We ran DFT-PBEsol on orthorhombic TlGaPAs (Pmm2, No. 25) and found that its volume per atom is 24.7 Å³ per atom. When orthorhombic MgCl₂ (Cmcm, No. 63) is calculated with PBE+D3(BJ), the volume per atom is 25.5 Å³ per atom. Measurements on MgCl2 (P-3m1) find a volume of 22.68 Å³/atom (diffraction). We ran DFT-PBEsol on tetragonal Li₄ZrTiSi₂O₁₀ (P4mm, No. 99) (-2.4% (001) biaxial strain) and found that its volume per atom is 10.3 Å³ per atom. We ran DFT (LDA) on InGaPAs (P3m1) and found that its volume per atom is 23.5 Å³ per atom.